Simulation summary

1. ordered ZnS<sub>0.75</sub>Te<sub>0.25</sub> (Cm, No. 8), pressurized to 8 GPa: DFT-PBE lattice constant a 14.27 Å, lattice constant b 3.848 Å, lattice constant c 6.616 Å, density 5.005 g/cm³, mean distance to the nearest neighbour 2.322 Å, shortest distance from S to its first shell of neighbours 2.273 Å
2. Ca2TiTaO6 (P4/mmm): MACE-MPA-0 (machine-learned potential) (remark: without LO-TO splitting) highest zone-center phonon frequency 625 cm-1
3. Sr<sub>3</sub>ZrTi<sub>2</sub>O<sub>9</sub> (P4/mmm, No. 123), ε<sub>biax</sub> = +2.4% in the (001) plane: MACE-MPA-0 (machine-learned potential) volume 14 Å³/atom
4. rock-salt ytterbium(II) sulfide: PBE+SOC volume 21 Å³/atom; vs lab value: volume = 22.87 Å³/atom (diffraction)
5. ordered LiTa<sub>0.5</sub>Nb<sub>0.5</sub>O<sub>3</sub> (R-3, No. 148): SevenNet-l3i5+D3(BJ) (machine-learned potential) lowest optical phonon at the zone centre (negative if imaginary) -81.19 cm⁻¹
6. NbSbBr (P3m1, No. 156): rev-vdW-DF2 volume 25 Å³/atom
7. Ba<sub>2</sub>SrTi<sub>3</sub>O<sub>9</sub> (P4mm, No. 99): DFT-PBE (remark: doubtful) hole mass (harmonic mean over directions) 1.276 m_e
8. ScAlN2 (P3m1): DFT-PBE bulk modulus 159 GPa
9. ZrTiTa2Si2 (Amm2), at 12 GPa: DFT-r2SCAN lattice constant a 4.354 Å, lattice constant b 3.597 Å, lattice constant c 12.08 Å, density 9.776 g/cm³, mean distance to the nearest neighbour 2.565 Å, shortest distance from Si to its first shell of neighbours 2.513 Å
10. Sn<sub>3</sub>Se<sub>4</sub>S<sub>2</sub>, sheet: DFT-PBE (remark: doubtful) mean electron effective mass 0.35 m_e
11. InB<sub>2</sub>AsBi<sub>2</sub> (Cm, No. 8): DFT-r2SCAN formation energy 0.5 eV/atom
12. ordered AlTe<sub>0.25</sub>Se<sub>0.25</sub>S<sub>0.5</sub> (P3m1, No. 156), +1.5% strain along [1-100], no Poisson relaxation: PBE+D3(BJ) mean distance to the nearest neighbour 2.444 Å, shortest distance from S to its first shell of neighbours 2.370 Å, longest distance from S to its first shell of neighbours 2.383 Å